First-principles data

[rVV10] LaI3 (space group Cmcm): cell volume per atom = 39.5 Å^3/atom
[PET-OMAD-S (machine-learned potential)] Cd5Hg7S10Se2 (space group Pm): cell volume per atom = 25.6 Å^3/atom
[r²SCAN] Hf8Ti4OsRu3 (space group I4/mmm): cell volume per atom = 18.3 Å^3/atom
[GGA-PBEsol] GaMoO4 (space group I41md): cell volume per atom = 10.6 Å^3/atom
[rigid-ion Morse (force field)] CoTiO3 (space group R-3): cell volume per atom = 10.6 Å^3/atom [measured: volume = 10.31 Å³/atom (diffraction)]
[PET-OMat-S (machine-learned potential)] Ta3V3Co10 (space group Imm2): cell volume per atom = 12.3 Å^3/atom
[PET-MAD-S 1.6 (machine-learned potential)] PoO2 (space group Fm-3m): cell volume per atom = 13.6 Å^3/atom [measured: volume = 15.33 Å³/atom (diffraction)]
[HISS] GaMgPd4Y6 (space group I4/mmm): cell volume per atom = 22.8 Å^3/atom
[r²SCAN] Al2B6P2Sb5As (space group Cm): cell volume per atom = 18.3 Å^3/atom
[LDA] CuZnMg5Ca (space group Imm2): cell volume per atom = 20.8 Å^3/atom
[r²SCAN] Mn4NbZr (space group P-3m1): cell volume per atom = 16.3 Å^3/atom
[MS2] LaB8 (space group P6/mmm): cell volume per atom = 15.2 Å^3/atom
[GGA-PBEsol] Ru2Ti3 (space group P4/mmm): cell volume per atom = 14.6 Å^3/atom
[GGA-PBEsol] MoTa3C4 (space group Pm-3m): cell volume per atom = 10.7 Å^3/atom
[HSE] Cs4H2FBr (space group Pmmm): cell volume per atom = 36.7 Å^3/atom
[r²SCAN] PbAu3La4 (space group Pmm2): cell volume per atom = 29.4 Å^3/atom
[PET-MAD-S 1.6 (machine-learned potential)] WMoSb3 (space group Cm): cell volume per atom = 21.4 Å^3/atom
[GGA-PBEsol] Au2Ca2PSb (space group P3m1): cell volume per atom = 22.4 Å^3/atom
[r²SCAN] CoPt2Ni9 (space group P-3m1): cell volume per atom = 11.6 Å^3/atom
[HSE] B2NP (space group Pmn21): cell volume per atom = 8.5 Å^3/atom
[PET-MAD-S 1.6 (machine-learned potential)] Pd5Au3 (space group Cmmm): cell volume per atom = 16.0 Å^3/atom
[PET-OMat-S (machine-learned potential)] Sn2SrRb2Se4 (space group C2/m): cell volume per atom = 34.7 Å^3/atom
[SOGGA] RhKSe2 (space group C2/m): cell volume per atom = 22.4 Å^3/atom
[PET-MAD-S 1.6 (machine-learned potential)] YTe2 (space group C2/m): cell volume per atom = 31.1 Å^3/atom
[HSE] ScZrTaO6 (space group P42nm): cell volume per atom = 12.1 Å^3/atom
[SevenNet-l3i5 (machine-learned potential)] Cu2PrGe2 (space group I4/mmm): cell volume per atom = 17.9 Å^3/atom
[GGA-PBEsol] PtRuTa2 (space group I4/mmm): cell volume per atom = 15.7 Å^3/atom
[GGA-PBEsol] TaNb8 (space group I4/mmm): cell volume per atom = 17.5 Å^3/atom
[GGA-PBEsol] Mn3LaGe2 (space group P63/mmc): cell volume per atom = 16.6 Å^3/atom
[PET-OMAD-S (machine-learned potential)] Zn4MgO5 (space group I4/mmm): cell volume per atom = 9.6 Å^3/atom
[PET-MAD-S 1.6 (machine-learned potential)] RbClF6 (space group R-3): cell volume per atom = 15.1 Å^3/atom
[GGA-PBEsol] Pb4Mg3Se7 (space group C2/m): cell volume per atom = 25.1 Å^3/atom